Task: estimate the r²SCAN result for AsLaO<sub>6</sub>Pt [P312, #149].
Answer: density 7.182 g/cm³, mean distance to the nearest neighbour 1.930 Å, lattice constant a 5.097 Å, lattice constant c 5.189 Å and mean distance from the As site to its 6 nearest neighbours 1.847 Å

Task: estimate the GGA-PBEsol result for Se<sub>2</sub>SnSr [R-3m, #166].
Answer: density 5.296 g/cm³, mean distance to the nearest neighbour 3.044 Å, lattice constant a 4.311 Å, lattice constant c 21.29 Å and mean distance from the Sr site to its 6 nearest neighbours 3.082 Å

Q: What does r²SCAN give for AlC<sub>2</sub>InLa<sub>6</sub> [Fm-3m, #225]?
A: The density is 5.776 g/cm³, the mean distance to the nearest neighbour is 2.835 Å, the lattice constant a is 10.47 Å, the mean distance from Al to its 12 nearest neighbours is 3.703 Å and the mean distance from In to its 12 nearest neighbours is 3.703 Å.

Q: What does GGA-PBEsol give for TiZr3 [Pm-3m]?
A: The density is 6.396 g/cm³, the mean distance to the nearest neighbour is 3.090 Å, the lattice constant a is 4.370 Å and the mean distance from the Zr site to its 8 nearest neighbours is 3.090 Å.

Q: What does r²SCAN give for BaCo<sub>2</sub>Sn<sub>2</sub> [I4/mmm, #139]?
A: The density is 6.930 g/cm³, the mean distance to the nearest neighbour is 2.776 Å, the lattice constant a is 4.516 Å, the lattice constant c is 11.58 Å and the mean distance from the Co site to its 4 nearest neighbours is 2.569 Å.

Task: estimate the HSE result for B<sub>2</sub>Na<sub>2</sub>O<sub>6</sub>Zr [R-3m, #166].
Answer: density 3.294 g/cm³, mean distance to the nearest neighbour 1.666 Å, lattice constant a 5.191 Å, lattice constant c 16.51 Å and mean distance from the Na site to its 9 nearest neighbours 2.705 Å

Q: What does r²SCAN give for IrGe [Pnma]?
A: The density is 14.05 g/cm³, the mean distance to the nearest neighbour is 2.478 Å, the lattice constant a is 5.563 Å, the lattice constant b is 3.587 Å, the lattice constant c is 6.273 Å and the mean distance from Ir to its 6 nearest neighbours is 2.534 Å.
Experiment gives IrGe (Pnma) a = 5.611, b = 3.49, c = 6.281 Å (diffraction, on the paper's own axes).

Q: What does r²SCAN give for AgRu<sub>2</sub>Ta [I-4m2, #119]?
A: The density is 13.42 g/cm³, the mean distance to the nearest neighbour is 2.728 Å, the lattice constant a is 3.858 Å, the lattice constant c is 8.160 Å and the mean distance from the Ag site to its 12 nearest neighbours is 2.781 Å.

Task: estimate the GGA-PBEsol result for 18R-SZn.
Answer: density 4.210 g/cm³, mean distance to the nearest neighbour 2.319 Å, lattice constant a 3.786 Å, lattice constant c 55.73 Å and mean distance from the S site to its 4 nearest neighbours 2.320 Å
When it is measured, a = 3.82, c = 46.8 Å (15R, hexagonal axes). When SZn (wurtzite, P63mc) is measured, the density is 4.088 g/cm³.

Task: estimate the r²SCAN result for H<sub>2</sub>INaS [Pmma, #51].
Answer: density 2.514 g/cm³, mean distance to the nearest neighbour 1.962 Å, lattice constant a 8.040 Å, lattice constant b 4.536 Å, lattice constant c 6.663 Å and mean distance from the Na site to its 10 nearest neighbours 3.396 Å

Task: estimate the r²SCAN result for InMgRhZr [F-43m, #216].
Answer: density 7.429 g/cm³, mean distance to the nearest neighbour 2.892 Å, lattice constant a 6.679 Å and mean distance from the In site to its 8 nearest neighbours 2.892 Å

Task: estimate the r²SCAN result for Br<sub>6</sub>PdSr [R-3, #148].
Answer: density 4.546 g/cm³, mean distance to the nearest neighbour 2.571 Å, lattice constant a 6.710 Å, lattice constant c 18.93 Å and mean distance from the Br site to its first shell of neighbours 2.492 Å